DFT-PBE predicts that lithium tantalate [P4/mbm] has a formation energy from the elements of -2.60 eV atom⁻¹. Experiment gives LiTaO3 (rhombohedral, R3c) a formation enthalpy of -1416 kJ/mol, or -2.935 eV/atom (powder, 298 K, oxide melt solution calorimetry with thermochemical cycle). vdW-DF-cx gives NaCl-type zinc sulphide (remark: doubtful: it includes the strain energy of another functional's geometry) a formation energy from the elements of -0.67 eV atom⁻¹. As measured, ZnS (F-43m) has a formation enthalpy of -206 kJ/mol (298 K, thermochemical tables). DFT-r2SCAN predicts that Sr3HfTi2O9 [P4/mmm] has a formation energy from the elements of -3.49 eV atom⁻¹. WC predicts that rhombohedral BiFeO3 [R3c] has a formation energy from the elements of -1.44 eV atom⁻¹. DFT-PBE gives Nb2GeAs [P6_3/mmc] (remark: doubtful: it includes the strain energy of another functional's geometry) a formation energy from the elements of -0.35 eV atom⁻¹. PET-OMat-S (machine-learned potential) predicts that HfCoNiSi2 [Cmme] has a formation energy from the elements of -0.74 eV atom⁻¹. DFT-r2SCAN gives InGa3Al2P6 [P3m1] (remark: doubtful: it includes the strain energy of another functional's geometry) a formation energy from the elements of -0.55 eV atom⁻¹. DFT-PBE gives HfMoN2 [Pmm2] a formation energy from the elements of -1.00 eV atom⁻¹. SevenNet-0 (machine-learned potential) gives LiHf5 [P-62m] a formation energy from the elements of 0.14 eV atom⁻¹. PET-OMat-S (machine-learned potential) gives VWGe2Si2 [Amm2] a formation energy from the elements of -0.17 eV atom⁻¹. DFT-PBE predicts that NbMoN2 [P-3m1] has a formation energy from the elements of -0.69 eV atom⁻¹. PET-OMat-S (machine-learned potential) gives In2GaAlAs4 [Pm] a formation energy from the elements of -0.31 eV atom⁻¹.